r2SCAN run on Ni2MgLuB8 (Amm2, no. 38) finished: V/N = 8.9 Å³ per atom
r2SCAN run on ScNb3In2C2 (P3m1) finished: V/N = 16.3 Å³ per atom
r²SCAN+rVV10 run on ReIn3P2 (P-6m2) finished: V/N = 20.9 Å³ per atom
r2SCAN run on Al2Ga4O9 (P-3c1, no. 165) finished: V/N = 9.3 Å³ per atom
r2SCAN run on NbBe7O9F (P21, no. 4), no spin finished: V/N = 8.1 Å³ per atom
r2SCAN run on Y2GeB2 (Cmmm, no. 65) finished: V/N = 16.9 Å³ per atom
r2SCAN run on Ni4CuO5 (C2/m, no. 12) finished: V/N = 9.1 Å³ per atom
PBE run on MgAuSb (P63/mmc) finished: V/N = 21.8 Å³ per atom
r2SCAN run on Li3NaSiO4 (I4/m, no. 87) finished: V/N = 10.0 Å³ per atom [measured: Li3NaSiO4 (I41/a): volume = 10.20 Å³/atom (293 K, diffraction)]
r²SCAN+rVV10 run on WOSBr6 (C2) finished: V/N = 28.0 Å³ per atom
r²SCAN+rVV10 run on ZrGeTe3Se (C2/m, no. 12) finished: V/N = 29.0 Å³ per atom
r2SCAN run on Tl3SbO3 (P63, no. 173) finished: V/N = 25.7 Å³ per atom
r2SCAN run on ScTl2NaBr6 (Fm-3m, no. 225) finished: V/N = 32.2 Å³ per atom
r2SCAN run on ZnLaGeH (P3m1, no. 156) finished: V/N = 17.5 Å³ per atom
r²SCAN+rVV10 run on La2H5 (P4/nmm) finished: V/N = 12.5 Å³ per atom
r2SCAN run on AlBe3Pd2Co2 (P4/mmm, no. 123) finished: V/N = 10.5 Å³ per atom